LDA (VWN) run on HgSbSe2 (R-3m) finished: theoretical energy band gap = 0.0 eV
DFT (PBEsol) run on InPr3N (Pm-3m), +1.6% (001) biaxial strain, out-of-plane dimension fixed finished: average distance from each atom to its closest neighbor = 2.647 Å, shortest Pr–X distance (X in the first shell) = 2.425 Å, longest Pr–X distance (X = first-shell neighbor) = 2.464 Å
SevenNet-l3i5 (machine-learned potential) run on Mg14SiAs (Amm2) finished: atomic volume = 22 Å3/atom
DFT (PBE) run on Ti2HfSr3O9 (P4/mmm), +2.25% [100]/[001] shear strain (remark: doubtful: the cell may not be fully relaxed) finished: average distance from each atom to its closest neighbor = 2.134 Å
PET-OMAD-S (machine-learned potential) run on tiemannite (HgSe), -0.75% biaxial strain parallel to (001) finished: atomic volume = 29 Å3/atom; vs experiment: unstrained HgSe (F-43m): volume 28.15 Å³/atom (diffraction)
DFT (PBE) run on AlCuPt2 (P4/mmm), -0.5% biaxial strain parallel to (100) finished: c = 3.514 Å, theoretical density = 14.21 g/cm3, average distance from each atom to its closest neighbor = 2.654 Å, shortest Al–X distance (X in the first shell) = 2.654 Å, longest Al–X distance (X = first-shell neighbor) = 2.827 Å, out-of-plane strain normal to (100) = 0.508 %
PET-OMAD-S (machine-learned potential) run on ordered Sn0.25Si0.25Ge0.5 (P3m1), 33% unlike-species pairs, P3m1 ordering finished: atomic volume = 25 Å3/atom
DFT (PBE) run on Ti2ZrHfGe4Si4 (C2), +1.2% axial strain in the [100] direction finished: average DOS within approximately ±0.4 eV of the Fermi level = 0.352 states/eV per atom
DFT (PBE) run on alpha-Tl, pressure: 1.5 GPa finished: basal-plane resistivity scaling figure of merit (ρ0λ) = 12.67 10⁻¹⁶ Ω m², c-axis resistivity–mean free path product = 8.679 10⁻¹⁶ Ω m²
DFT (PBEsol) run on Ga4Al2P5As (Pmm2) finished: bulk modulus B = 83 GPa
DFT (r2SCAN) run on Al3P2Sb (P3m1) finished: bulk modulus B = 75 GPa
rVV10 run on Si7C9 (Pmm2), pressure: 1.5 GPa finished: average DOS within approximately ±0.4 eV of the Fermi level = 0.071 states/eV per atom